We ran r2SCAN+SOC on Sb$_{2}$AsS$_{2}$ (C2/m, monoclinic) (remark: doubtful: it includes the strain energy of another functional's geometry) and found that its ΔH$_{f}$ is -0.21 eV per atom.
When Na$_{6}$OTe$_{2}$ (P$\bar{3}$m1, trigonal) is calculated with PBEsol+D4 (remark: without LO-TO splitting), the highest phonon wavenumber at q = 0 (without LO–TO splitting) is 370 cm^-1.
We ran DFT-HSE06 on rhombohedral Ni$_{3}$C (remark: without LO-TO splitting) and found that its highest phonon wavenumber at q = 0 (without LO–TO splitting) is 699 cm^-1.
We ran DFT-r2SCAN on Ca$_{2}$In$_{4}$S$_{5}$O$_{3}$ (Cm, monoclinic) and found that its ρ$_{calc}$ is 4.562 g/cm³, its mean NN distance is 2.364 Å, its lattice parameter along the a axis is 12.16 Å, its lattice parameter b is 7.242 Å, its unit-cell edge length c is 7.718 Å and its conventional-cell β is 126.8 °.
When Ta5Pb (Cmmm) is calculated with PET-OMAD-S (machine-learned potential), the V/N is 18.4 Å³/atom.
We ran DFT-r2SCAN on Al$_{3}$PSb$_{2}$ (Pmm2, orthorhombic) and found that its ρ$_{calc}$ is 3.758 g/cm³, its mean NN distance is 2.511 Å, its lattice parameter along the a axis is 4.198 Å, its lattice parameter b is 12.62 Å, its unit-cell edge length c is 5.926 Å and its avg. NN distance at the Al site (4 neighbors) is 2.576 Å.
We ran DFT-PBEsol on Y$_{2}$BiO$_{2}$ (I4/mmm, tetragonal) and found that its lattice parameter along the a axis is 3.837 Å, its unit-cell edge length c is 13.35 Å, its ρ$_{calc}$ is 7.077 g/cm³ and its mean NN distance is 2.471 Å. When Y2BiO2 (I4/mmm) is measured, a = 3.874, c = 13.262 Å (ThCr2Si2 type, polycrystal, post-oxidized with Y2O3, excess O incorporated, powder XRD Rietveld).
We ran PET-OMat-S (machine-learned potential) on D019 Fe$_{3}$Ga (+0.8% biaxial strain in the (10-10) plane) and found that its softest optical mode frequency at q = 0 (negative if unstable) is 120.5 cm^-1.
When ZnCdTe$_{2}$ (P3m1, trigonal) is calculated with rVV10, the ρ$_{calc}$ is 5.062 g/cm³, the mean NN distance is 2.723 Å, the lattice parameter along the a axis is 4.496 Å, the unit-cell edge length c is 16.22 Å and the avg. NN distance at the Zn site (3 neighbors) is 2.660 Å.
We ran DFT-r2SCAN on Cs$_{2}$AuPbF$_{6}$ (Fm$\bar{3}$m, cubic) and found that its V/N is 20.1 Å³/atom.
When InBi (P4/nmm, tetragonal) is calculated with DFT-PBEsol (remark: doubtful: it relaxed to a cell whose proportions differ from the given one's by over 8%), the Debye temperature derived from elastic moduli is 158.2 K. Experiment gives InBi (P4/nmm) a Debye temperature of 120 K (single crystal, calorimetric, adiabatic heat-pulse calorimetry).
When Mg$_{2}$AgAlSe$_{4}$ (I$\bar{4}$2m, tetragonal) is calculated with DFT (LDA), the V/N is 24.3 Å³/atom.
We ran DFT-PBEsol on LiICl (P1, triclinic) and found that its ΔH$_{f}$ is -1.15 eV per atom.
We ran r2SCAN+D3(BJ) on AlSe2 (C2/m) and found that its lattice parameter along the a axis is 6.633 Å, its lattice parameter b is 3.676 Å, its unit-cell edge length c is 11.10 Å, its ρ$_{calc}$ is 4.600 g/cm³, its mean NN distance is 2.452 Å and its average distance from Al to its 5 nearest neighbors is 2.530 Å.
We ran DFT-PBEsol on BaNb$_{2}$F$_{6}$ (P$\bar{3}$1m, trigonal) and found that its Voigt–Reuss–Hill shear modulus is 40.74 GPa, its aggregate Young's modulus Y (VRH) is 106.8 GPa, its elastic stiffness coefficient c$_{11}$ is 148.6 GPa, its elastic stiffness coefficient c$_{12}$ is 69.41 GPa, its elastic stiffness coefficient c$_{13}$ is 58.29 GPa and its elastic stiffness coefficient c$_{33}$ is 179.5 GPa.
When Al$_{2}$CO (P$\bar{4}$m2, tetragonal) is calculated with DFT-PBEsol, the V/N is 11.1 Å³/atom.